compound	space group	system	method	remark	result	observed
triclinic Sc4Se5 (scandium selenide)	P-1	-	r2SCAN+rVV10	-	formation energy -1.97 eV/atom	-
rhombohedral CdMn2WO6 (cadmium manganese tungsten oxide)	R3	-	r2SCAN+U+rVV10	-	volume 11.8 Å³/atom	-
trigonal CaBe2As2 (calcium beryllium arsenide)	P-3m1	(0001) surface plane	r²SCAN	-	surface energy 0.56 J/m2	-
monoclinic BaMnO2 (barium manganese oxide)	C2/c	-	r²SCAN	not an altermagnet	spin polarisation of a current along its best direction 0.00 %; largest altermagnetic splitting 0.00 eV; mean altermagnetic splitting 0.000 eV	-
Cu2HfO5	P1	-	r²SCAN	-	magnetic moment 0.00 μB/atom	-
Ba2SiAs4	I-42d	-	diffusion Monte Carlo on cohesion (with LDA's fixed nodes)	-	cohesive energy by diffusion Monte Carlo 3.73 eV per atom	-
monoclinic TlGaTe2 (thallium gallium telluride)	P2_1/c	spin-restricted	r2SCAN+rVV10	-	volume 31.8 Å³/atom	TlGaTe2 (I4/mcm): volume = 30.48 Å³/atom (diffraction)
ZnBeSe2	I-42d	-	HSE	-	theoretical least direct gap 3.61 eV	-
rhombohedral NaAgF2 (sodium silver fluoride)	R-3m	-	derived from G0W0 from HSE06	-	widening of HSE06's gap by G0W0 1.86 eV	-
monoclinic SbF3	Cm	spin-restricted	r2SCAN+rVV10	-	density 5.04 g/cm³; cohesive energy 3.87 eV/atom	SbF3 (Ama2): cohesive energy = 3.66 eV per atom (heats of formation); SbF3 (orthorhombic, Ama2): density = 4.379 g/cm³ (294 K)
orthorhombic Cu2FeGaS4 (copper iron gallium sulfide)	P222_1	-	HSE	-	theoretical least direct gap 1.67 eV; theoretical band gap with spin-orbit coupling 1.63 eV	-
tetragonal Cu5MoO4 (copper molybdenum oxide)	P4/mmm	-	r²SCAN	-	formation energy -0.69 eV/atom	-
orthorhombic Mg3O2S	Immm	-	r2SCAN+rVV10	-	volume 12.4 Å³/atom	-
tetragonal Bi2FeTe5 (bismuth iron telluride)	I4/mmm	-	r2SCAN+rVV10	-	volume 30.9 Å³/atom	-
triclinic Na4SrLa3Ta2V6O24	P1	-	r²SCAN	-	volume 11.4 Å³/atom	-
trigonal Sc-Mg-Co compound Sc2Mg3Co3	P-3m1	-	r²SCAN	-	volume 17.3 Å³/atom	-